Simulation summary

SiC (silicon carbide) (space group P3m1), +3% biaxial strain in (101̄0), no Poisson relaxation
functional: hybrid DFT (HSE06)
calculated band gap: 2.41 eV
observed: unstrained SiC (3C): band gap 2.3 eV (indirect; same value listed for 0 K and room temperature)

chromium gallium carbide MAX phase, -3% axial strain in the [11̄00] direction
functional: PW91
calculated band gap: 0.00 eV
observed: unstrained Cr2GaC (Cr2AlC type, P63/mmc): band gap 0 eV (a metal, no gap)

TiH2 (space group Fm-3m), on the lattice of ZrH2
functional: DFT-PBE
Young's modulus (Hill average): 11.85 GPa
Poisson's ratio (Hill average): 0.452

strontium hafnium zirconium oxide (Sr₃Hf₂ZrO₉) (space group P4/mmm), (001) biaxial strain, ε = +3%
functional: DFT (r2SCAN)
energy relative to the unstrained cell: 28.57 meV/atom
mean in-plane stress, positive in tension: 10.45 GPa

rock-salt zirconium mononitride (space group Fm3̄m), (001) biaxial strain, ε = +1%
functional: PET-MAD-S 1.6 (machine-learned potential)
volume: 12.4 Å³/atom
observed: unstrained ZrN (Fm-3m): volume 11.99 Å³/atom (diffraction)

In₂ClBr (space group P4/mmm)
functional: HSE06@PBE
calculated band gap: 1.70 eV

TaSi₆C₅Ge₂ (space group R3m)
functional: rev-vdW-DF2
density of states within about 0.4 eV of the Fermi level: 0.298 states/eV per atom

GeSi₂N₄ (space group Cc), (001) biaxial strain, ε = -1.5%
functional: GFN1-xTB (tight binding)
calculated smallest direct gap: 3.884 eV